Relaxed structures from a DFT study of Ti on C's site in Si2CN4 (Aea2)

They can include metastable forms and reference structures, such as a clean host or a free molecule. Learned potentials proposed many of the starting structures, and made any amorphous part.

A periodic cell (C23N96Si48Ti, charge -2), relaxed in r2SCAN with forces of up to 0.14 eV/Å left:
168
Lattice="0 -13.9259 0 0 0 -14.5487 10.9346 -6.963 -7.2743" pbc="T T T"
N 10.905 -8.06 -21.761
N 10.23 -17.213 -21.066
Si 7.621 -18.036 -19.378
Si 10.395 -16.775 -19.405
Si 8.751 -9.732 -19.436
N 10.718 -15.118 -19.19
C 10.911 -13.929 -19.188
C 8.199 -6.921 -19.161
N 8.401 -8.109 -19.133
N 7.979 -5.736 -19.111
N 7.519 -10.69 -18.683
N 10.24 -10.135 -18.652
N 8.853 -17.08 -18.642
Si 8.705 -16.734 -16.965
Si 7.688 -11.078 -17.017
Si 4.948 -9.781 -17.021
Si 10.423 -9.784 -16.981
Si 5.938 -4.119 -16.951
N 5.425 -8.153 -16.871
C 8.21 -13.906 -16.764
N 8.098 -12.705 -16.784
C 5.492 -6.953 -16.788
N 8.329 -15.104 -16.68
N 10.857 -8.173 -16.71
N 5.572 -5.751 -16.659
N 6.173 -10.748 -16.263
N 3.443 -10.131 -16.259
N 7.476 -17.698 -16.213
N 10.22 -17.101 -16.218
N 8.899 -10.117 -16.239
N 4.749 -3.116 -16.212
N 2.699 -15.084 -16.131
Si 6.007 -11.117 -14.589
Si 8.739 -9.791 -14.559
Si 3.358 -9.591 -14.608
N 3.513 -7.889 -14.631
Si 2.151 -4.161 -14.553
Si 7.643 -18.077 -14.541
Si 10.376 -16.755 -14.542
Si 4.918 -16.747 -14.536
Si 0.757 -11.01 -14.458
Ti 1.568 -14.261 -14.364
C 2.956 -6.841 -14.43
N 10.729 -15.122 -14.267
C 5.484 -13.947 -14.3
C 10.928 -13.934 -14.291
N 5.651 -12.754 -14.334
N 8.363 -8.167 -14.269
C 8.187 -6.975 -14.31
N 8.013 -5.782 -14.291
N 5.326 -15.139 -14.186
N 2.422 -5.784 -14.187
N 6.128 -17.737 -13.788
N 8.868 -17.125 -13.774
N 7.532 -10.782 -13.834
N 4.813 -10.157 -13.833
N 10.25 -10.149 -13.808
N 0.657 -3.762 -13.804
N 3.411 -3.233 -13.807
N 2.023 -10.07 -13.725
N 1.319 -12.4 -13.615
N 2.745 -15.068 -12.269
Si 2.08 -11.285 -12.33
Si 7.667 -11.127 -12.152
Si 3.222 -2.803 -12.161
Si 8.723 -16.783 -12.088
Si 4.885 -9.846 -12.146
Si 10.408 -9.8 -12.125
Si 5.954 -4.167 -12.112
Si 0.507 -4.143 -12.146
C 8.202 -13.956 -11.883
N 8.037 -12.761 -11.894
N 5.225 -8.186 -11.86
N 10.8 -8.181 -11.854
C 5.393 -6.993 -11.884
N 8.369 -15.149 -11.813
N 0.153 -5.77 -11.845
N 5.557 -5.791 -11.848
C 2.728 -13.941 -11.737
N 7.475 -17.735 -11.358
N 2.638 -12.804 -11.377
N 0.667 -10.755 -11.366
N 6.16 -10.762 -11.403
N 3.403 -10.299 -11.435
N 8.885 -10.164 -11.404
N 2.02 -3.752 -11.369
N 4.739 -3.15 -11.379
N 10.233 -17.167 -11.342
Si 3.234 -9.87 -9.798
Si 7.648 -18.089 -9.677
Si 10.444 -16.843 -9.652
Si 4.901 -16.748 -9.694
Si 0.511 -11.112 -9.715
Si 5.995 -11.106 -9.725
Si 8.737 -9.807 -9.723
Si 2.193 -4.182 -9.71
N 2.869 -8.209 -9.582
C 2.72 -7.014 -9.564
C 5.434 -13.925 -9.476
N 5.664 -12.745 -9.456
N 8.34 -8.177 -9.502
C 8.172 -6.985 -9.477
N 2.576 -5.813 -9.492
N 10.848 -15.21 -9.388
N 5.199 -15.109 -9.44
N 0.086 -12.728 -9.383
N 7.976 -5.795 -9.41
C 0.003 -0.003 -9.446
N 2.014 -10.75 -8.95
N 7.503 -10.749 -8.972
N 4.751 -10.166 -8.987
N 10.224 -10.204 -8.973
N 6.132 -17.687 -8.932
N 8.887 -17.143 -8.943
N 0.684 -3.823 -8.945
N 3.4 -3.211 -8.937
Si 8.753 -16.774 -7.266
Si 2.19 -11.083 -7.283
Si 7.695 -11.082 -7.292
Si 4.919 -9.77 -7.322
Si 10.437 -9.646 -7.322
Si 0.542 -4.152 -7.26
Si 3.242 -2.806 -7.267
Si 5.965 -4.107 -7.245
N 2.866 -15.101 -7.058
N 8.42 -15.114 -7.051
C 2.72 -13.904 -7.055
C 8.24 -13.919 -7.064
N 5.288 -8.129 -7.109
C 5.439 -6.934 -7.079
N 2.578 -12.708 -7.003
N 8.061 -12.723 -7.028
N 0.192 -5.782 -6.977
N 5.588 -5.738 -6.996
N 6.158 -10.714 -6.567
N 8.898 -10.085 -6.559
N 7.476 -17.67 -6.505
N 0.677 -10.734 -6.524
N 3.408 -10.107 -6.547
N 2.04 -3.762 -6.493
N 4.742 -3.148 -6.485
Si 6.011 -11.062 -4.891
Si 3.252 -9.747 -4.863
Si 4.889 -16.675 -4.802
Si 0.544 -11.115 -4.846
Si 2.224 -4.078 -4.797
N 5.358 -15.075 -4.585
C 5.505 -13.88 -4.624
N 0.185 -12.755 -4.642
N 5.7 -12.694 -4.625
N 2.934 -8.089 -4.637
C 2.817 -6.889 -4.615
C 0.032 -0.023 -4.628
N 2.721 -5.684 -4.544
N 6.096 -17.687 -4.079
N 2.03 -10.687 -4.101
N 4.776 -10.127 -4.147
N 0.671 -3.829 -4.103
N 3.353 -2.997 -4.036
N 2.723 -12.849 -2.503
Si 2.259 -11.225 -2.444
Si 0.52 -4.196 -2.421
Si 3.178 -2.64 -2.306
C 0.04 -7.046 -2.184
N 0.172 -5.846 -2.206
C 2.373 -13.785 -1.673
N 2.037 -3.829 -1.685
N 0.718 -10.876 -1.646

A periodic cell (C11N48Si24Ti, charge -2), relaxed in r2SCAN with forces of up to 0.23 eV/Å left:
84
Lattice="10.9346 0 0 5.4673 -6.963 -7.2743 5.4673 6.963 -7.2743" pbc="T T T"
C 16.349 0.025 -14.307
N 19.572 -1.048 -12.477
C 19.197 0.06 -12.096
N 13.824 -1.16 -11.826
C 13.67 0.039 -11.847
N 13.557 1.243 -11.781
N 18.855 1.165 -11.772
Si 13.129 -4.353 -9.712
Si 7.671 -4.065 -9.721
Si 15.829 -2.892 -9.684
Si 10.427 -2.807 -9.711
Si 16.93 2.741 -9.729
Si 11.44 2.881 -9.722
Si 8.682 4.178 -9.709
Si 14.225 4.268 -9.626
N 10.765 -1.158 -9.462
C 16.421 -0.083 -9.503
C 10.925 0.04 -9.499
N 16.791 1.062 -9.547
N 11.073 1.237 -9.479
N 16.072 -1.234 -9.414
N 11.614 -3.798 -8.953
N 14.341 -3.318 -8.951
N 7.494 3.18 -8.964
N 12.927 3.271 -8.968
N 15.655 3.527 -8.969
N 10.199 3.819 -8.955
N 17.107 -3.772 -8.943
N 8.9 -3.137 -8.947
Si 11.444 -4.133 -7.278
Si 14.185 -2.863 -7.306
Si 8.709 -2.821 -7.261
Si 7.696 2.773 -7.29
Si 13.097 2.79 -7.33
Si 15.955 3.967 -7.313
Si 10.366 4.166 -7.277
Si 5.917 -4.203 -7.24
C 13.488 -0.074 -7.192
N 13.313 1.117 -7.223
N 8.355 1.207 -7.165
Ti 15.261 6.762 -7.169
N 13.618 -1.271 -7.125
C 8.316 0.003 -7.098
N 10.997 -5.739 -6.973
N 8.299 -1.199 -6.988
N 5.598 5.463 -7.024
N 10.754 5.79 -7.01
N 5.294 -5.665 -6.887
N 15.725 -2.991 -6.553
N 7.499 -3.796 -6.531
N 12.979 -3.843 -6.525
N 10.246 -3.133 -6.52
N 6.156 2.841 -6.548
N 11.603 3.209 -6.537
N 14.399 3.556 -6.543
N 8.851 3.816 -6.523
Si 14.271 4.165 -4.969
Si 4.908 -2.772 -4.868
Si 11.485 2.893 -4.853
Si 7.66 -4.1 -4.842
Si 13.099 -4.131 -4.848
Si 10.369 -2.761 -4.835
Si 5.991 2.764 -4.846
Si 8.678 4.157 -4.837
N 10.809 -1.135 -4.611
C 11.032 0.051 -4.609
N 11.298 1.23 -4.57
C 5.373 0.022 -4.464
N 5.247 -1.176 -4.443
N 5.451 1.222 -4.412
N 11.587 -3.771 -4.116
N 6.125 -3.748 -4.121
N 3.393 -3.182 -4.111
N 8.842 -3.055 -4.089
N 7.492 3.153 -4.1
N 12.971 3.408 -4.103
N 4.796 3.828 -4.123
N 10.211 3.774 -4.106
N 7.876 0.952 -2.426
C 2.726 0.054 -2.292
N 2.631 1.257 -2.342
N 2.845 -1.147 -2.225
N 8.747 -1.141 -1.668
C 8.505 0.18 -1.562

A periodic cell (C11N48Si24Ti, charge -4), relaxed in r2SCAN with forces of up to 0.21 eV/Å left:
84
Lattice="10.9346 0 0 5.4673 -6.963 -7.2743 5.4673 6.963 -7.2743" pbc="T T T"
C 16.385 0.003 -14.411
Ti 10.595 0.015 -12.667
C 19.453 -0.049 -12.143
C 13.748 0.115 -11.898
N 18.648 0.968 -11.85
N 13.572 1.307 -11.906
N 19.095 -1.291 -11.826
N 13.979 -1.072 -11.847
C 10.964 -0.026 -10.334
Si 10.428 -2.73 -9.785
Si 11.452 2.717 -9.773
Si 7.674 -4.171 -9.679
Si 13.146 -4.082 -9.717
Si 15.909 -2.819 -9.668
N 11.141 1.119 -9.664
Si 16.903 2.833 -9.687
Si 8.727 4.064 -9.736
Si 14.204 4.163 -9.669
N 10.807 -1.144 -9.62
N 16.289 -1.186 -9.404
C 16.388 0.016 -9.442
N 16.446 1.221 -9.379
N 11.638 -3.752 -8.971
N 8.917 -3.194 -8.971
N 12.965 3.179 -8.97
N 10.23 3.72 -8.966
N 17.088 -3.821 -8.908
N 14.372 -3.146 -8.947
N 7.497 3.152 -8.945
N 15.724 3.839 -8.916
Si 11.492 -4.138 -7.309
Si 8.8 -2.781 -7.318
Si 14.17 -2.812 -7.262
Si 7.683 2.814 -7.27
Si 13.087 2.788 -7.302
Si 10.388 4.133 -7.313
Si 5.964 -4.123 -7.164
Si 15.885 4.146 -7.169
N 11.015 -5.759 -7.127
C 13.449 -0.058 -7.078
C 8.397 0.057 -7.083
N 10.79 5.767 -7.128
N 13.534 -1.26 -7.041
N 8.5 -1.14 -7.034
N 13.345 1.138 -7.034
N 8.303 1.258 -7.044
N 15.734 -2.902 -6.57
N 6.14 2.953 -6.559
N 13.011 -3.877 -6.54
N 7.545 -3.639 -6.544
N 10.289 -3.181 -6.519
N 11.587 3.19 -6.517
N 14.333 3.638 -6.535
N 8.861 3.866 -6.53
N 5.37 5.58 -6.527
N 5.511 -5.504 -6.436
Si 13.137 -4.372 -4.854
Si 7.659 -4.025 -4.885
Si 4.882 -2.772 -4.858
Si 6.027 2.771 -4.857
Si 14.183 4.138 -4.871
Si 8.75 4.239 -4.85
Si 10.445 -2.827 -4.841
Si 11.457 2.836 -4.837
N 10.844 -1.188 -4.615
C 10.906 0.016 -4.643
N 10.957 1.221 -4.609
N 4.977 -1.105 -4.468
C 5.468 -0.003 -4.513
N 5.961 1.1 -4.49
N 11.638 -3.791 -4.089
N 6.21 -3.555 -4.099
N 3.416 -3.313 -4.12
N 8.918 -3.119 -4.088
N 12.976 3.072 -4.094
N 7.52 3.287 -4.113
N 4.73 3.574 -4.109
N 10.251 3.819 -4.084
N 2.863 -1.254 -2.236
N 8.319 -1.159 -2.168
C 2.716 -0.055 -2.198
C 8.218 0.043 -2.219
N 8.103 1.245 -2.242
N 2.576 1.143 -2.118

A periodic cell (C11N48Si24Ti, charge -3, atomic moments summing to 0.6 μB), relaxed in r2SCAN with forces of up to 0.13 eV/Å left:
84
Lattice="10.9346 0 0 5.4673 -6.963 -7.2743 5.4673 6.963 -7.2743" pbc="T T T"
Ti 12.216 -0.064 -14.31
C 16.385 0.001 -14.317
C 13.473 0.022 -12.275
N 19.322 -1.182 -11.881
C 19.154 0.013 -11.909
N 13.536 1.232 -11.852
N 18.964 1.204 -11.861
N 13.831 -1.112 -11.805
Si 7.655 -4.207 -9.678
Si 13.124 -4.158 -9.715
Si 10.388 -2.845 -9.724
Si 15.832 -2.798 -9.706
Si 11.415 2.827 -9.718
Si 16.935 2.821 -9.712
Si 14.181 4.108 -9.691
Si 8.684 4.31 -9.666
N 10.819 -1.216 -9.503
C 10.94 -0.016 -9.524
C 16.376 0.006 -9.488
N 11.056 1.184 -9.474
N 16.713 1.16 -9.508
N 16.058 -1.15 -9.399
N 11.61 -3.802 -8.952
N 17.083 -3.674 -8.965
N 14.325 -3.199 -8.952
N 8.878 -3.14 -8.973
N 7.485 3.22 -8.958
N 12.927 3.177 -8.952
N 10.206 3.772 -8.951
N 15.655 3.66 -8.948
Si 5.949 -4.121 -7.286
Si 11.449 -4.143 -7.273
Si 8.725 -2.791 -7.302
Si 14.169 -2.816 -7.284
Si 7.653 2.822 -7.296
Si 13.089 2.83 -7.274
Si 10.349 4.149 -7.29
Si 15.92 4.051 -7.257
N 13.651 -1.209 -7.083
C 13.555 -0.009 -7.082
C 8.348 0.054 -7.112
N 8.292 1.256 -7.124
N 11.067 -5.766 -6.992
N 5.557 -5.674 -6.982
N 8.446 -1.143 -7.044
N 13.437 1.19 -7.028
N 5.697 5.476 -6.962
N 10.791 5.766 -7.016
N 12.964 -3.797 -6.524
N 7.483 -3.657 -6.532
N 10.239 -3.165 -6.53
N 15.686 -3.042 -6.541
N 6.097 2.85 -6.544
N 11.571 3.185 -6.522
N 8.826 3.844 -6.53
N 14.335 3.75 -6.535
Si 7.631 -4.141 -4.887
Si 4.895 -2.794 -4.854
Si 14.19 4.131 -4.866
Si 8.675 4.245 -4.853
Si 13.135 -4.123 -4.839
Si 10.37 -2.807 -4.849
Si 5.995 2.752 -4.839
Si 11.435 2.86 -4.832
N 5.329 -1.185 -4.589
N 10.751 -1.173 -4.601
C 10.902 0.026 -4.611
N 11.033 1.224 -4.585
C 5.495 -0.004 -4.475
N 5.706 1.173 -4.31
N 6.118 -3.762 -4.108
N 11.599 -3.774 -4.117
N 3.384 -3.133 -4.088
N 8.85 -3.145 -4.109
N 7.499 3.201 -4.108
N 12.947 3.212 -4.1
N 4.768 3.747 -4.123
N 10.205 3.833 -4.116
C 8.215 -0.02 -2.179
N 2.632 1.195 -2.216
N 8.036 1.173 -2.204
N 8.376 -1.214 -2.117
N 3.021 -1.065 -2.138
C 2.4 0.011 -1.674

A periodic cell (C23N96Si48Ti, charge -3, atomic moments summing to 0.6 μB), relaxed in r2SCAN with forces of up to 0.11 eV/Å left:
168
Lattice="0 -13.9259 0 0 0 -14.5487 10.9346 -6.963 -7.2743" pbc="T T T"
N 10.238 -16.959 -21.089
Si 7.656 -18.095 -19.395
Si 10.385 -16.739 -19.408
Si 8.771 -9.795 -19.433
N 8.398 -8.171 -19.153
C 8.215 -6.981 -19.176
N 7.997 -5.796 -19.11
N 10.713 -15.125 -19.017
N 7.523 -10.729 -18.655
N 10.26 -10.195 -18.657
N 8.872 -17.126 -18.647
Si 8.717 -16.759 -16.979
Si 7.675 -11.103 -16.987
Si 4.931 -9.795 -16.973
Si 10.414 -9.794 -16.997
Si 5.966 -4.139 -16.97
C 8.201 -13.93 -16.751
C 5.5 -6.976 -16.753
N 8.355 -15.126 -16.712
N 8.055 -12.733 -16.727
N 5.368 -8.174 -16.732
N 10.776 -8.163 -16.737
N 5.652 -5.781 -16.716
N 7.494 -17.709 -16.222
N 10.23 -17.116 -16.222
N 6.168 -10.754 -16.227
N 3.425 -10.106 -16.239
N 8.901 -10.146 -16.226
N 4.767 -3.186 -16.219
Si 4.898 -16.733 -14.558
Si 0.499 -11.095 -14.551
Si 5.995 -11.114 -14.552
Si 3.268 -9.758 -14.568
Si 8.734 -9.783 -14.552
Si 2.221 -4.157 -14.565
Si 7.634 -18.063 -14.548
Si 10.382 -16.753 -14.549
C 2.921 -6.915 -14.362
N 2.87 -5.712 -14.37
N 5.368 -15.131 -14.27
N 10.748 -15.116 -14.3
Ti 1.284 -13.988 -14.291
C 5.496 -13.935 -14.311
C 10.92 -13.922 -14.322
N 5.665 -12.741 -14.272
N 8.362 -8.152 -14.3
N 3.018 -8.112 -14.293
C 8.194 -6.958 -14.322
N 8.027 -5.765 -14.286
N 0.088 -12.636 -14.237
N 0.241 -1.493 -14.174
N 6.123 -17.714 -13.8
N 8.864 -17.104 -13.8
N 7.517 -10.747 -13.799
N 2.031 -10.628 -13.797
N 4.783 -10.149 -13.803
N 10.247 -10.133 -13.796
N 0.664 -4.125 -13.814
N 3.383 -3.121 -13.797
C 2.574 -13.923 -12.246
Si 2.179 -11.128 -12.163
Si 8.706 -16.752 -12.119
Si 7.663 -11.098 -12.12
Si 4.913 -9.79 -12.13
Si 10.402 -9.773 -12.112
Si 0.559 -4.221 -12.113
Si 5.96 -4.136 -12.126
Si 3.231 -2.72 -12.124
C 10.918 -20.874 -11.885
N 8.313 -15.123 -11.887
C 8.173 -13.926 -11.899
N 8.034 -12.729 -11.857
N 5.319 -8.164 -11.86
N 10.756 -8.144 -11.867
C 5.458 -6.966 -11.889
N 5.604 -5.77 -11.855
N 2.946 -15.047 -11.762
N 2.609 -12.71 -11.835
C 0.001 -6.98 -11.712
N 0.221 -5.8 -11.587
N 7.485 -17.72 -11.378
N 10.222 -17.084 -11.379
N 0.675 -10.725 -11.373
N 6.145 -10.744 -11.377
N 3.401 -10.128 -11.381
N 8.883 -10.139 -11.37
N 2.057 -3.769 -11.374
N 4.76 -3.162 -11.375
Si 7.651 -18.098 -9.7
Si 4.927 -16.735 -9.706
Si 10.378 -16.739 -9.689
Si 0.525 -11.108 -9.716
Si 5.981 -11.107 -9.703
Si 3.248 -9.784 -9.713
Si 8.752 -9.816 -9.673
Si 2.209 -4.129 -9.707
C 5.462 -13.927 -9.457
C 10.898 -13.923 -9.506
C 2.744 -6.952 -9.454
C 8.204 -6.995 -9.46
N 7.98 -5.811 -9.483
C 0 -0.004 -9.487
N 5.335 -15.124 -9.403
N 10.55 -15.074 -9.445
N 0.144 -12.734 -9.43
N 5.609 -12.731 -9.433
N 8.391 -8.185 -9.408
N 2.889 -8.149 -9.424
N 2.605 -5.754 -9.416
N 6.134 -17.724 -8.951
N 7.489 -10.755 -8.954
N 8.864 -17.147 -8.95
N 2.027 -10.73 -8.939
N 10.226 -10.261 -8.943
N 4.761 -10.142 -8.948
N 0.696 -3.78 -8.94
N 3.419 -3.168 -8.939
Si 8.713 -16.754 -7.279
Si 2.183 -11.092 -7.265
Si 7.67 -11.116 -7.279
Si 4.923 -9.785 -7.27
Si 0.538 -4.133 -7.265
Si 5.987 -4.138 -7.269
Si 3.267 -2.809 -7.266
Si 10.496 -9.88 -7.25
N 8.181 -15.156 -7.08
C 8.095 -13.955 -7.084
N 2.886 -15.108 -7.014
C 2.723 -13.914 -7.042
N 7.986 -12.756 -7.033
N 2.557 -12.721 -7.016
N 5.286 -8.154 -7.02
C 5.441 -6.959 -7.043
N 0.155 -5.765 -7.012
N 5.588 -5.764 -7.009
N 7.504 -17.738 -6.521
N 0.67 -10.735 -6.512
N 6.152 -10.739 -6.53
N 8.91 -10.203 -6.536
N 3.408 -10.131 -6.518
N 2.049 -3.776 -6.518
N 4.774 -3.172 -6.513
Si 6.006 -11.095 -4.85
Si 4.925 -16.725 -4.828
Si 0.529 -11.088 -4.821
Si 3.25 -9.788 -4.827
Si 2.225 -4.106 -4.826
N 5.383 -15.114 -4.637
C 5.499 -13.916 -4.63
N 0.115 -12.714 -4.604
N 5.66 -12.722 -4.597
N 2.909 -8.139 -4.595
C 2.756 -6.943 -4.624
N 2.608 -5.745 -4.608
N 6.14 -17.72 -4.099
N 2.031 -10.729 -4.085
N 4.784 -10.133 -4.108
N 0.69 -3.778 -4.111
N 3.413 -3.122 -4.082
Si 2.203 -11.181 -2.378
Si 0.566 -4.148 -2.427
Si 3.238 -2.651 -2.378
N 0.301 -5.807 -2.251
N 2.642 -12.735 -2.18
N 3.035 -14.993 -2.128
C 2.412 -13.926 -1.651
N 0.697 -10.632 -1.678
N 2.054 -3.764 -1.682

A periodic cell (C11N48Si24Ti, charge -3, atomic moments summing to 0.6 μB), relaxed in r2SCAN with forces of up to 0.23 eV/Å left:
84
Lattice="10.9346 0 0 5.4673 -6.963 -7.2743 5.4673 6.963 -7.2743" pbc="T T T"
C 16.45 -0.024 -14.304
C 13.398 0.047 -12.507
N 13.79 -1.071 -11.898
N 13.573 1.211 -11.878
N 19.229 -1.218 -11.782
C 19.132 -0.013 -11.845
N 19.008 1.188 -11.83
Si 13.154 -4.145 -9.699
Si 10.41 -2.841 -9.689
Si 15.83 -2.76 -9.692
Si 11.461 2.822 -9.703
Si 16.953 2.815 -9.68
Si 14.212 4.112 -9.688
Si 7.611 -4.2 -9.618
Si 8.723 4.241 -9.649
C 10.947 -0.011 -9.473
N 10.774 -1.206 -9.447
N 16.028 -1.119 -9.351
C 16.394 0.022 -9.437
N 11.097 1.185 -9.417
N 16.792 1.157 -9.442
N 11.637 -3.795 -8.928
N 17.087 -3.616 -8.92
N 8.91 -3.237 -8.938
N 14.346 -3.192 -8.914
N 7.513 3.228 -8.929
N 12.955 3.206 -8.92
N 15.672 3.652 -8.927
N 10.242 3.774 -8.93
Si 11.488 -4.16 -7.251
Si 8.767 -2.794 -7.276
Si 14.173 -2.774 -7.255
Si 7.67 2.848 -7.254
Si 10.395 4.128 -7.256
Si 15.957 4.165 -7.266
Ti 6.783 -6.859 -7.194
Si 5.955 -4.027 -7.221
N 8.621 -1.119 -7.151
Si 13.151 2.858 -7.247
N 5.73 5.615 -7.176
N 13.582 -1.187 -7.077
C 13.578 0.02 -7.069
C 8.365 0.056 -7.121
N 11.139 -5.791 -7.005
N 8.151 1.236 -7.046
N 13.552 1.225 -7
N 10.857 5.742 -7.011
N 5.566 -5.571 -6.881
N 13 -3.797 -6.495
N 7.484 -3.559 -6.496
N 10.267 -3.205 -6.505
N 15.699 -2.933 -6.501
N 6.125 2.996 -6.507
N 11.623 3.168 -6.49
N 8.891 3.797 -6.51
N 14.374 3.817 -6.507
Si 7.666 -4.189 -4.878
Si 13.157 -4.14 -4.815
Si 4.926 -2.765 -4.805
Si 10.39 -2.836 -4.826
Si 6.028 2.815 -4.82
Si 11.439 2.837 -4.804
Si 14.197 4.124 -4.825
Si 8.683 4.324 -4.849
N 10.807 -1.197 -4.606
C 10.911 0.005 -4.603
N 11.005 1.209 -4.559
N 5.299 -1.16 -4.414
C 5.475 0.03 -4.433
N 5.669 1.218 -4.375
N 6.143 -3.75 -4.086
N 11.628 -3.79 -4.086
N 3.402 -3.131 -4.064
N 8.87 -3.141 -4.096
N 12.994 3.104 -4.062
N 7.532 3.217 -4.083
N 4.785 3.782 -4.09
N 10.237 3.854 -4.096
C 2.752 0.056 -2.417
C 8.244 -0.011 -2.173
N 8.039 1.178 -2.191
N 8.431 -1.201 -2.118
N 2.93 -1.123 -1.957
N 2.27 1.12 -1.811

A periodic cell (C23N96Si48Ti, charge -3, atomic moments summing to 0.6 μB), relaxed in r2SCAN:
168
Lattice="0 -13.9259 0 0 0 -14.5487 10.9346 -6.963 -7.2743" pbc="T T T"
N 10.213 -16.865 -21.069
Si 7.661 -18.072 -19.4
Si 10.384 -16.688 -19.377
Si 8.766 -9.759 -19.433
C 8.203 -6.955 -19.163
N 8.348 -8.151 -19.122
N 8.015 -5.766 -19.113
N 10.695 -15.078 -18.957
C 10.907 -13.892 -18.998
N 7.532 -10.735 -18.669
N 10.26 -10.126 -18.661
N 8.859 -17.096 -18.639
Si 8.715 -16.761 -16.963
Si 7.686 -11.104 -16.995
Si 4.925 -9.823 -16.976
Si 10.419 -9.77 -16.991
Si 5.975 -4.156 -16.974
N 5.307 -8.186 -16.757
C 5.462 -6.99 -16.764
N 8.33 -15.133 -16.671
C 8.195 -13.936 -16.736
N 8.059 -12.737 -16.737
N 10.759 -8.146 -16.69
N 5.625 -5.795 -16.721
N 7.496 -17.734 -16.219
N 10.227 -17.122 -16.213
N 6.173 -10.759 -16.232
N 3.435 -10.218 -16.227
N 8.904 -10.152 -16.232
N 4.774 -3.186 -16.233
Si 4.911 -16.752 -14.554
Si 6.005 -11.129 -14.553
Si 3.284 -9.763 -14.564
Si 8.744 -9.804 -14.556
Si 7.642 -18.087 -14.541
Si 10.388 -16.771 -14.543
Ti 1.318 -13.826 -14.452
Si 0.474 -11.006 -14.491
N 3.135 -8.091 -14.453
Si 2.208 -4.126 -14.547
N 0.282 -1.355 -14.469
C 2.897 -6.913 -14.415
N 5.398 -15.15 -14.306
N 10.755 -15.136 -14.284
C 5.513 -13.953 -14.328
C 10.928 -13.943 -14.325
N 5.676 -12.758 -14.31
N 8.367 -8.177 -14.284
C 8.197 -6.983 -14.314
N 8.03 -5.79 -14.284
N 2.707 -5.729 -14.336
N 0.087 -12.55 -14.141
N 6.129 -17.74 -13.801
N 8.871 -17.127 -13.796
N 7.525 -10.764 -13.804
N 2.006 -10.531 -13.778
N 4.793 -10.172 -13.801
N 10.255 -10.166 -13.806
N 0.658 -3.984 -13.812
N 3.411 -3.148 -13.811
C 2.46 -13.88 -12.491
Si 2.193 -11.153 -12.159
Si 8.707 -16.763 -12.12
Si 7.658 -11.108 -12.122
Si 4.912 -9.793 -12.125
Si 10.413 -9.812 -12.127
Si 0.555 -4.152 -12.121
Si 5.942 -4.126 -12.115
Si 3.205 -2.633 -12.146
N 8.322 -15.13 -11.896
N 2.872 -14.988 -11.873
C 8.176 -13.934 -11.898
N 2.623 -12.713 -11.861
N 5.337 -8.161 -11.892
N 10.798 -8.186 -11.877
C 5.452 -6.96 -11.898
C 10.908 -6.986 -11.888
N 8.038 -12.737 -11.85
N 5.577 -5.761 -11.845
N 0.173 -5.742 -11.668
N 7.485 -17.721 -11.376
N 10.229 -17.103 -11.371
N 0.676 -10.687 -11.372
N 6.147 -10.749 -11.371
N 3.403 -10.1 -11.377
N 8.889 -10.149 -11.391
N 2.059 -3.75 -11.387
N 4.752 -3.127 -11.392
Si 7.638 -18.092 -9.697
Si 4.915 -16.711 -9.723
Si 10.355 -16.727 -9.686
Si 0.531 -11.1 -9.728
Si 5.981 -11.098 -9.693
Si 3.246 -9.773 -9.714
Si 8.757 -9.808 -9.7
Si 2.212 -4.116 -9.732
N 10.509 -15.063 -9.456
C 0.004 -13.917 -9.471
C 10.903 -13.926 -9.495
N 8.429 -8.169 -9.453
C 8.216 -6.984 -9.473
C 2.741 -6.942 -9.457
N 7.975 -5.802 -9.465
N 5.337 -15.111 -9.38
C 5.466 -13.915 -9.44
N 0.15 -12.722 -9.427
N 5.636 -12.722 -9.404
N 2.897 -8.138 -9.409
N 2.589 -5.746 -9.432
N 6.122 -17.713 -8.959
N 7.492 -10.716 -8.955
N 10.219 -10.276 -8.965
N 0.696 -3.777 -8.956
N 8.848 -17.129 -8.942
N 2.021 -10.713 -8.933
N 4.757 -10.135 -8.939
N 3.419 -3.165 -8.945
Si 8.69 -16.7 -7.275
Si 2.181 -11.105 -7.273
Si 7.694 -11.058 -7.281
Si 4.912 -9.78 -7.264
Si 10.511 -9.768 -7.3
Si 0.545 -4.155 -7.29
Si 5.986 -4.132 -7.281
Si 3.259 -2.82 -7.279
N 8.139 -15.101 -7.094
C 8.105 -13.897 -7.085
N 2.866 -15.125 -6.994
C 2.708 -13.931 -7.039
N 2.545 -12.737 -7.015
N 8.049 -12.692 -7.019
N 5.253 -8.144 -6.994
C 5.432 -6.952 -7.03
N 0.164 -5.786 -7.032
N 5.601 -5.759 -7.004
N 8.921 -10.105 -6.553
N 7.497 -17.709 -6.522
N 0.676 -10.752 -6.495
N 6.162 -10.718 -6.53
N 3.405 -10.163 -6.5
N 2.055 -3.806 -6.529
N 4.77 -3.171 -6.52
Si 6.017 -11.101 -4.863
Si 4.922 -16.744 -4.841
Si 0.514 -11.134 -4.818
Si 3.235 -9.844 -4.811
Si 2.219 -4.161 -4.848
N 5.326 -15.122 -4.593
C 5.487 -13.928 -4.622
N 0.064 -12.747 -4.589
N 5.67 -12.736 -4.606
C 2.727 -7.004 -4.606
N 2.619 -5.801 -4.622
N 2.833 -8.208 -4.541
N 6.136 -17.722 -4.102
N 2.043 -10.853 -4.057
N 4.776 -10.17 -4.105
N 0.694 -3.822 -4.119
N 3.407 -3.16 -4.098
C 2.741 -13.878 -2.436
Si 0.561 -4.165 -2.429
Si 3.248 -2.733 -2.405
Si 2.134 -11.192 -2.333
N 0.356 -5.826 -2.217
N 2.926 -15.065 -2.004
N 2.259 -12.829 -1.803
N 2.053 -3.762 -1.685
N 0.676 -10.595 -1.644
